Computed values

Within PBEsol, CsCu₂I₃ (No. 63) is found to have a lattice parameter a of 10.060 Å, a b-axis length of 13.068 Å and a unit-cell parameter c of 6.090 Å. In the lab, it shows a = 10.548, b = 13.172, c = 6.097 Å (diffraction, on the paper's own axes).
Within r2SCANh, dolomite calcium magnesium carbonate (No. 148) is found to have a calculated direct band gap of 7.35 eV.